DFT results

| Formula | Space group | Case | Functional | Remark | Result | expt. |
|---|---|---|---|---|---|---|
| TiTaGe₂Si₂ | F222, orthorhombic | - | LDA | - | unit cell dimension a 4.831 Å; lattice parameter b 8.343 Å; c 8.675 Å; theoretical density 8.173 g/cm3; average nearest-neighbor distance 2.566 Å; shortest center-to-vertex distance in the Ta coordination polyhedron 2.597 Å | - |
| RuB2-type osmium diboride | - | - | r²SCAN | - | volume 9.2 Å³ per atom | volume 9.14 Å³/atom (diffraction) |
| LiCdH₂ (lithium cadmium hydride) | P4/mmm, tetragonal | under an applied pressure of 2.5 GPa | r²SCAN | - | unit cell dimension a 3.894 Å; c 2.963 Å; theoretical density 4.487 g/cm3; average nearest-neighbor distance 2.072 Å; shortest center-to-vertex distance in the Cd coordination polyhedron 1.947 Å; longest center-to-vertex distance in the Cd coordination polyhedron 1.947 Å | - |
| LiAgF₂ (lithium silver fluoride) | C2/m, monoclinic | - | SevenNet-0 (machine-learned potential) | - | energy per atom referenced to the Cm structure -36.70 meV/atom | - |
| ordered PbS₀.₅Se₀.₅ | P4̄m2, tetragonal | - | AM05 | without LO-TO splitting | highest phonon wavenumber at q = 0 (without LO–TO splitting) 202 cm^-1 | - |
| In₂Ga₂P₃Sb | Amm2, orthorhombic | uniaxial [100] strain of -2.4% | r²SCAN | - | volume 24.7 Å³ per atom | - |
| SbAlNP | P3m1, trigonal | - | r²SCAN | - | density of states within about 0.2 eV of the Fermi energy 0.276 states/eV per atom | - |
| hcp metallic silver | P6₃/mmc, hexagonal | - | SevenNet-l3i5 (machine-learned potential) | without LO-TO splitting | highest phonon wavenumber at q = 0 (without LO–TO splitting) 150 cm^-1 | - |
| SnGeS2 | P4mm | - | rSCAN | - | calculated energy gap 0.36 eV | - |
| intermetallic NiAg₃ | I4/mmm, tetragonal | - | PBE | doubtful | density of states within about 0.2 eV of the Fermi energy 0.505 states/eV per atom | - |
| Ta2MoVC4 | C2/m | - | PBEsol | - | formation energy -0.43 eV per atom | - |
| ordered Hf₀.₅Zr₀.₅ | Cmmm, orthorhombic | under an applied pressure of 3 GPa | PET-OMAD-S (machine-learned potential) | - | volume 21.0 Å³ per atom | - |
| Pt3Se2Te4 | Cm | - | r2SCAN+D3(BJ) | - | density of states within about 0.2 eV of the Fermi energy 0.297 states/eV per atom | - |
| ordered Ga₀.₆₂₅Al₀.₃₇₅S | P3m1, trigonal | - | r²SCAN | doubtful: it includes the strain energy of another functional's geometry | formation energy -0.89 eV per atom | - |
| PtS₂ (platinum disulphide) | P3̄m1, trigonal | +1.6% equibiaxial strain in (0001) | PBE+D3(BJ) | - | unit cell dimension a 3.641 Å; c 4.551 Å; theoretical density 8.237 g/cm3; average nearest-neighbor distance 2.408 Å; shortest center-to-vertex distance in the Pt coordination polyhedron 2.408 Å; longest center-to-vertex distance in the Pt coordination polyhedron 2.408 Å | unstrained PtS2 (CdI2 type (C6), P-3m1): a = 3.54, c = 5.02 Å; unstrained PtS2 (P-3m1): density 7.85 g/cm³ (300 K) |
| CdMn₂O₄ (cadmium manganite) | I4₁/a, tetragonal | at the lattice parameters of MgMn₂O₄ | PBEsol | - | density of states within about 0.4 eV of the Fermi energy 0.279 states/eV per atom; near-EF spin polarization 43.28 %; largest atomic spin magnetic moment 3.565 Bohr magnetons | - |
| TiO₂ (titanium(IV) oxide) | P6₂22, hexagonal | +2% equibiaxial strain in (101̄0) | PBE | - | E(ε) − E(0) 4.257 meV/atom; mean in-plane stress σ∥ (positive = tensile) 1.794 GPa | - |
| HfW₂Ge₃Si₃ | I4mm, tetragonal | - | PET-OMat-S (machine-learned potential) | - | bulk modulus 161 GPa | - |
| ordered Hf₀.₁₂₅Ti₀.₈₇₅Si | Fmmm, orthorhombic | +2% equibiaxial strain in (100) | r²SCAN | - | density of states within about 0.4 eV of the Fermi energy 0.550 states/eV per atom; E(ε) − E(0) 6.786 meV/atom; mean in-plane stress σ∥ (positive = tensile) 3.774 GPa | - |
| ordered ReS₀.₅Se₁.₅ | P6̄m2, hexagonal | - | PBE+D3(BJ) | - | volume 18.4 Å³ per atom | - |
| MgCuPCl | Pmm2, orthorhombic | uniaxial [100] strain of -0.75% | PBE | - | density of states within about 0.2 eV of the Fermi energy 0.249 states/eV per atom; average vF 4.739 10⁵ m/s; E(ε) − E(0) 0.260 meV/atom; uniaxial stress (tension positive) -0.380 GPa | - |
| rutile hafnium dioxide | - | uniaxial [100] strain of -2% | PBEsol | - | lowest Γ-point phonon frequency excluding acoustic modes (imaginary reported as negative) 96.08 cm^-1; relative permittivity εr (electronic contribution, averaged over directions) 4.732; n∞ (orientational average) 2.175 | unstrained HfO2 (phase not stated): electronic permittivity 4 (refractive index squared), refractive index 1.95 (infrared) |
| ordered Sn₀.₅Ge₀.₅O₂ | I4₁/a, tetragonal | - | PBE | - | calculated energy gap 0.96 eV | - |
| WO₃ (tungstic oxide) | Pm3̄m, cubic | +1.5% equibiaxial strain in (110) | r²SCAN | doubtful | hole effective mass (harmonic mean over directions) 1.691 mₑ | - |